Calculated properties

* Cs2Rb2NaLi3S4 (No. 42): r²SCAN static εr 9.0
* Li2AlInSe4 (I-4): GGA-PBEsol static εr 8.3
* SrLaNaSSe2 (No. 63): r²SCAN static εr 19.7
* Ba2AlO3Br (No. 129): r²SCAN static εr 14.1
* CuPN2 (No. 122), -0.8% biaxial strain parallel to (110): r²SCAN static εr 10.2
* Cs2La2ZnCdS6 (No. 38): GGA-PBEsol static εr 11.6
* PtSeO4 (No. 82): GGA-PBEsol (remark: doubtful) static εr 9.0
* BaV2PdO8 (No. 147), +2% biaxial strain parallel to (11-20), zero out-of-plane strain: GGA-PBEsol static εr 14.9
* LiTaN2 (No. 166): GGA-PBEsol static εr 127.6
* Ca2Ga4Se7S (No. 6): GGA-PBEsol static εr 12.8
* AgHgPO4 (Pc): GGA-PBEsol (remark: doubtful) static εr 11.4
* Sr2OPo (P4/nmm), +3% shear strain between [001] and [110]: GGA-PBEsol static εr 14.3
* Mg6SeTe5 (No. 146): GGA-PBEsol static εr 8.0
* Cu2GaBSe4 (I-4): GGA-PBEsol (remark: doubtful) static εr 12.5
* Zn2AsBr (I-42d): r²SCAN static εr 13.6
* CsKRb2Na4Te4 (I4mm): GGA-PBEsol static εr 9.0
* YNbS4 (No. 88): r²SCAN (remark: doubtful) static εr 22.0
* Pb3CdSe4 (No. 12), -1.5% biaxial strain parallel to (010): GGA-PBEsol (remark: doubtful) static εr 82.7
* Ba4Y3LuO10 (Cm), -3% biaxial strain in the (010) plane: GGA-PBEsol static εr 17.5
* MgCdS2 (P-4m2): GGA-PBEsol static εr 8.0
* CsK2Al3Bi3H3 (No. 146): GGA-PBEsol (remark: doubtful) static εr 13.4
* CsRb2As (No. 225): GGA-PBEsol (remark: doubtful) static εr 24.7
* ScY2LuO6 (P3m1): GGA-PBEsol static εr 21.5
* Mg2Cd2Se2TeS (No. 1): r²SCAN static εr 8.3
* Sr6ZrO8 (No. 225): r²SCAN static εr 13.7
* CaTeF6 (No. 12): r²SCAN static εr 7.0
* LaLuCu2O2Se2 (No. 99), +2% biaxial strain parallel to (100): GGA-PBEsol (remark: doubtful) static εr 24.0
* red zinc diphosphide, +2% biaxial strain parallel to (001): r²SCAN static εr 10.1 [expt.: unstrained ZnP2 (P21/c): static permittivity = 9.3 (along c)]
* RbMgAuSe2 (No. 13): GGA-PBEsol (remark: doubtful: it relaxed to a cell whose proportions differ from the given one's by over 8%) static εr 12.1
* Ca2ThS4 (No. 65): r2SCAN+D3(BJ)-ATM static εr 10.9
* K2SbO3F (No. 107): GGA-PBEsol static εr 9.7
* MgZn4Se3Te2 (R3m): GGA-PBEsol (remark: doubtful) static εr 10.4